Ta2VN3 (P-62m), (10-11) surface, 7.2 Å film / r²SCAN / work function 3.85 eV
beta-WP2(0 1 0) slab, film thickness 16.8 Å / rev-vdW-DF2 / work function 5.10 eV
MnP-type NiSi(0 0 1) slab, film thickness 8.4 Å / r²SCAN / work function 4.50 eV; vs observed: NiSi (Pnma): work function 4.82 eV
Co3Pt2PdO6(0 1 0) slab (C2/m, No. 12), film thickness 8.4 Å / GGA-PBEsol / work function 4.63 eV
Pt2Mo-type Ni2V(0 0 1) slab (Immm, No. 71), film thickness 3.8 Å / WC / work function 4.54 eV
Ga(0 1 0) slab (Cmce, No. 64), film thickness 11.5 Å / GGA-PBEsol / work function 4.51 eV; vs observed: Ga (Cmce): work function 4.16 eV (mean of literature values, surface cleanliness less certain)
TiHfN2(11-20) slab (P-6m2, No. 187), film thickness 9.1 Å / GGA-PBE / work function 3.67 eV
half-Heusler MnNiSb(1 1 0) slab (F-43m, No. 216), film thickness 6.3 Å / GGA-PBE / work function 4.45 eV
SnMn3(0001) slab (P6_3/mmc, No. 194), film thickness 6.4 Å / GGA-PBEsol / work function 4.54 eV
CuSb4AlTe8 (C2/m, No. 12), ultrathin sheet, thickness of 2 layers / LDA / work function 4.63 eV
ReSSe (P-3m1, No. 164), ultrathin sheet, thickness of 4 layers / optB88-vdW / work function 4.47 eV
RuNbSb half-Heusler(1 1 0) slab, film thickness 4.4 Å / GGA-PBE / work function 4.17 eV
EuO(0 0 1) slab (Fm-3m, No. 225), film thickness 9.9 Å / GGA-PBEsol / work function 2.20 eV; vs observed: EuO (Fm-3m): work function 2 eV
CaF2-type CoSi2(3 1 1) slab, film thickness 4.8 Å / GGA-PBEsol / work function 4.77 eV; vs observed: CoSi2 (Fm-3m): work function 4.77 eV (photoemission in ultrahigh vacuum)
Li2Ga, (010) film, about 9 Å thick, with Pd for the outermost Li / GGA-PBE / work function 4.26 eV
Ge2SiC(11-20) slab (P3m1, No. 156), film thickness 5.4 Å / RPBE / work function 4.88 eV